First-principles data

## In3ScAl2N6 (P31m), on the lattice of Ga3ScAl2N6
GW (G0W0@PBE) results
calculated smallest direct gap: 2.886 eV

## ordered WS₀.₇₅Se₁.₂₅ (Cm), ordered Cm structure with 50% unlike-atom pairs
PBE0@PBE results
calculated smallest direct gap: 2.488 eV

## BAlN₂ (P4̄m2)
GW (G0W0@PBE) results
calculated smallest direct gap: 4.476 eV

## TiSnPb₂O₆ (R3m)
GW (G0W0@PBEsol) results
calculated smallest direct gap: 3.731 eV

## ordered CdS₀.₅Te₀.₅ (P3m1), biaxial ε∥ = +1.5%, (0001) plane
B3LYP results
calculated smallest direct gap: 1.314 eV

## NaSi₂N₃ (Cmc2₁), [100], [001] shear strain component = +1.12%
LDA results
calculated smallest direct gap: 4.606 eV

## alpha-GaN
GW (G0W0@PBE) results
calculated smallest direct gap: 3.274 eV
expt.: band gap 3.39 eV (2H, direct)

## TaScO₄ (P4̄m2)
PBE results
calculated smallest direct gap: 3.047 eV

## CuCs₂AsCl₆ (Fm3̄m)
HSE06 results
calculated smallest direct gap: 2.719 eV

## β-HfNBr (R3̄m)
r2SCAN+rVV10 results
calculated smallest direct gap: 2.742 eV

## zincite (ZnO)
GW (G0W0@PBE) results
calculated smallest direct gap: 1.892 eV
expt.: band gap 3.2 eV (300 K)

## MgCa₂SrGe₂ (Pmn2₁)
PBE0 results
remark: doubtful: the step to a band edge, which was taken from another method's bands, may not hold here
calculated smallest direct gap: 1.025 eV

## ordered Sn₀.₁₂₅Si₀.₈₇₅C (P3m1), -1% strain applied along the [0001] axis
HSE06@PBE results
calculated smallest direct gap: 3.660 eV

## Al4AsSb3 (Amm2)
PBE results
calculated smallest direct gap: 0.493 eV

## MgS (P3m1), biaxial ε∥ = +2%, (0001) plane
PBEsol+D3(BJ) results
calculated smallest direct gap: 3.133 eV

## spinel Al₂CdSe₄, at the lattice parameters of CdCr₂Se₄
HSE06 results
calculated smallest direct gap: 2.470 eV
expt.: Al2CdSe4 (I-4): optical gap 2.95 eV (assuming a direct transition, at room temperature, by optical transmittance and reflectance, on a single crystal)